calcium lead sulfide (CaPb4S5) (space group #87)
functional: HSE06
cell volume per atom: 26.0 Å³/atom

ordered Hf0.5Ti0.5NH (space group #99)
functional: LDA
cell volume per atom: 10.0 Å³/atom

ordered In0.375Ga0.625As (space group #160), at 2 GPa
functional: GGA-PBEsol
cell volume per atom: 24.0 Å³/atom

C6H11NO5 (space group P1), at 4 GPa
functional: rVV10
cell volume per atom: 7.1 Å³/atom
experiment: C6H11NO5 (P1) at ambient pressure: volume = 8.15 Å³/atom (150 K, diffraction)